HSE06 run on purple plague (AuAl2) (Fm-3m), -1% biaxial strain in the (111) plane finished: calculated Eg = 0.00 eV; vs experiment: unstrained AuAl2 (Fm-3m): band gap 0 eV (a metal, no gap)
PET-MAD-S 1.6 (machine-learned potential) run on Li4SiGeS6 (Cm, monoclinic), -1.5% biaxial strain in the (001) plane finished: cell volume per atom = 19.3 Å³ per atom
HSE06 run on Cr5B3 (I4/mcm, tetragonal), -1.5% biaxial strain in the (001) plane finished: near-Fermi-level density of states (DOS, window half-width ≈ 0.4 eV) = 0.517 states/eV per atom, strain-induced change in total energy = 8.842 meV per atom, mean in-plane normal stress in the tension-positive convention = -10.87 GPa
evGW0@PBEsol run on gahnite (ZnAl2O4), +3.6% biaxial strain in the (111) plane finished: calculated Eg = 6.01 eV
LDA run on Rh4NiCu (P3m1, trigonal) finished: magnetization M = 0.21 μB per atom
r2SCAN run on cuprite Cu2O finished: electron band mass = 0.94 m_0; vs experiment: electron mass 0.99 m_e (cuprite)
HSE06 run on BeCd4Te5 (I-4, tetragonal) finished: calculated minimum direct band gap = 2.032 eV
r2SCAN run on Ca3Ga4Sn2 (C2/m, monoclinic) finished: cell volume per atom = 25.0 Å³ per atom
PBEsol run on LaCu5 (F-43m, cubic) finished: cell volume per atom = 14.8 Å³ per atom
PBEsol run on CuHg2InS4 (Cm) finished: reflectivity at 589 nm = 30.30 %, refractive index at 589 nm = 3.269, optical extinction coefficient at a wavelength of 589 nm = 0.733, refractive index at 193 nm = 2.077, optical extinction coefficient at a wavelength of 193 nm = 1.681
rVV10 run on CdSbI (P2_1/m, monoclinic) finished: unit-cell parameter a = 5.006 Å, b lattice parameter = 4.395 Å, c-axis lattice parameter = 11.01 Å, crystal density = 5.078 g/cc, average nearest-neighbour interatomic distance = 2.857 Å, conventional unit cell angle β = 103.0 °
PBEsol run on Cu2Te2Se (C2/m, monoclinic) finished: E_f = 0.00 eV atom⁻¹
PBEsol run on YMgAl4 (F-43m, cubic) finished: cell volume per atom = 19.3 Å³ per atom
SCAN run on Fr2KInCl6 (Fm-3m) finished: electron band mass = 0.53 m_0
PBEsol run on CaCu2Te2 (P-3m1, trigonal) finished: mh* (harmonic average over directions) = 0.211 m_0
r2SCAN run on LiSb3O4F2 (Amm2, orthorhombic) (remark: doubtful: two programs disagree under PBEsol) finished: cell volume per atom = 15.7 Å³ per atom